First-principles data

1. Fe2Zn2OTe3 in C222: HISS (remark: doubtful: it relaxed to a cell whose proportions differ from the given one's by over 8%) computed electronic band gap 2.20 eV
2. PbCr2O6 in P-31m: PBEsol bulk modulus B0 94 GPa
3. SbGa3Se4S2 in Cm: HSE06 average volume per atom 27.0 Å3/atom
4. YMoO3 in Pnma: PBEsol (remark: not the ground state) total magnetic moment per atom 0.15 Bohr magnetons per atom
5. B2CS in I-42d: PET-OMAD-S (machine-learned potential) bulk modulus B0 214 GPa
6. WMoO6 in R3m, pressure: 8 GPa: HSE06 lowest zone-center optical phonon frequency (negative if imaginary) -105.6 cm-1
7. Al5PSb4 in R3m: LAK E_f -0.28 eV atom⁻¹
8. sudovikovite (PtSe2), +0.75% [11-20]/[0001] shear strain: rVV10 computed electronic band gap 0.00 eV; vs measured: PtSe2 (1T, P-3m1): band gap 0.62 eV (film, bilayer, scanning tunneling spectroscopy)
9. PtCuPS2 in Cmc21: PET-OMat-S (machine-learned potential) lowest zone-center optical phonon frequency (negative if imaginary) 82.77 cm-1
10. ScAgGa2 in Fm-3m: PBEsol E_f -0.36 eV atom⁻¹
11. Ag2CuSiTe4 in I-42m, +3% uniaxial deformation along [001], cell otherwise fixed: r2SCAN average nearest-neighbour interatomic distance 2.631 Å, shortest Si nearest-neighbour distance 2.571 Å, longest Si–X distance (X = first-shell neighbor) 2.571 Å
12. K2InBiI4Br2 in P1: revTPSS computed electronic band gap 1.55 eV
13. VTa2 in I4/mmm: r2SCAN N(E) within ~0.2 eV of EF 1.481 states/eV per atom, mean magnitude of the group velocity on the Fermi surface 4.105 10⁵ m/s, unscreened plasma energy averaged over polarisation directions 7.118 eV, in-plane Drude plasma frequency 7.595 eV, ħω_p,c 6.054 eV, direction-averaged ρλ 4.764 10⁻¹⁶ Ω m²
14. AlInGa2As3Sb in Amm2, +3% biaxial strain parallel to (001): HISS+SOC average volume per atom 26.1 Å3/atom
15. RbNa2As in Fm-3m: PET-MAD-S 1.6 (machine-learned potential) GH 10.59 GPa, polycrystalline Young's modulus (Hill) 27.60 GPa, C11 41.69 GPa, C12 14.27 GPa, C44 8.90 GPa, VRH Poisson's ratio 0.303
16. Ni2AgIn in P4/mmm: HSE12s bulk modulus B0 131 GPa
17. Rb2AgBr3Cl in Amm2: r²SCAN+rVV10 E_f -1.48 eV atom⁻¹
18. Nb2CN in Cmc21: PET-OMAD-S (machine-learned potential) E_f -0.85 eV atom⁻¹
19. Li3PS4 in P-43m: r²SCAN-L average volume per atom 19.2 Å3/atom
20. cassiterite (SnO2), +1.2% uniaxial deformation along [001]: LDA average volume per atom 12.0 Å3/atom; vs measured: unstrained SnO2 (P42/mnm): volume 11.92 Å³/atom (diffraction)
21. SrGeCl6 in Fm-3m: PBEsol bulk modulus B0 25 GPa
22. MgCd2Zn2O5 in R3m: SevenNet-0+D3(BJ) (machine-learned potential) E_f -1.51 eV atom⁻¹
23. CaAl2Si2-type BaCd2As2 in P-3m1, at 2 GPa: PET-OMat-S (machine-learned potential) average lattice thermal conductivity at 300 K 3.116 W m-1 K-1, phonon thermal conductivity perpendicular to the c-axis at 300 K 3.416 W m-1 K-1, κL along the c axis at 300 K 2.515 W m-1 K-1, isotopically pure lattice thermal conductivity κ_pure at 300 K, averaged over x, y and z 3.141 W m-1 K-1; vs measured: BaCd2As2 (P-3m1) at ambient pressure: thermal conductivity 2.8 W/(m K) (polycrystal, 300 K, less the electrons' part), thermal conductivity 2.83 W/(m K) (polycrystal, 295 K, laser flash)
24. LiF2H in P63/mmc: LDA one-third of the trace of the high-frequency dielectric tensor 1.952, polarization-averaged long-wavelength refractive index 1.397, Δn (ne − no) 0.091; vs measured: LiF2H (R-3m): refractive index 1.408 (at 589 nm, greatest principal value)
25. Sr2AlVO6 in Fm-3m: r2SCAN average volume per atom 11.0 Å3/atom
26. Sc2GaP in Cmcm: PBEsol bulk modulus B0 90 GPa
27. K2Li2SrP2 in R-3m: r2SCAN average volume per atom 30.6 Å3/atom
28. MgSn2 in C2/m: LDA average volume per atom 24.3 Å3/atom
29. GeO2 in Pa-3: PBEsol E_f -1.54 eV atom⁻¹; vs measured: GeO2 (phase not stated): formation enthalpy -538 kJ/mol (298 K)
30. InGaPBi in P3m1: PBEsol average volume per atom 28.3 Å3/atom
31. SnGeS4 in P-42c: PET-OMat-S (machine-learned potential) (remark: without LO-TO splitting) maximum zone-center phonon frequency (no LO-TO splitting) 387 cm-1
32. Zr3IrCuNiAl3 in P-6: HSE06 E_f -0.78 eV atom⁻¹